Simulation summary

formula  space group  system  theory  volume [Å³/atom]  experimental value
hcp cobalt  P6_3/mmc  -1.2% biaxial strain in the (0001) plane  MEAM (force field)  10.9  unstrained Co (P63/mmc): volume = 11.08 Å³/atom (diffraction)
RuSnAs2  R3m  -  DFT-PBEsol  23.6  -
Sc2C  P-3m1  -  PET-OMAD-S (machine-learned potential)  17.5  -
Al6NiCoRu  P3m1  -  DFT-PBEsol  15.4  -
PbZrO3  P4mm  -  rVV10  15.1  PbZrO3 (Pbam): volume = 14.25 Å³/atom (300 K, diffraction)
LuYSi2O7  C2  +1.6% biaxial strain in the (001) plane  PET-OMAD-S (machine-learned potential)  13.0  -
ReMoS4  Cm  +0.5% biaxial strain in the (100) plane  PBE+D3(BJ)  17.2  -
LaCuOS  P4/nmm  -  MACE-MPA-0+D3(BJ) (machine-learned potential)  16.3  volume = 17.00 Å³/atom (diffraction)
BaSbCl  Cc  +1% uniaxial strain along [010]  DFT-PBE  38.2  -
Al2BiLaO6  R32  -  DFT-PBEsol  10.8  -
iron orthosilicate spinel  -  -  PET-OMat-S (machine-learned potential)  10.3  volume = 9.98 Å³/atom (296 K, diffraction)
AuAgSn3  C2  +3% uniaxial strain along [100]  DFT-r2SCAN  23.8  -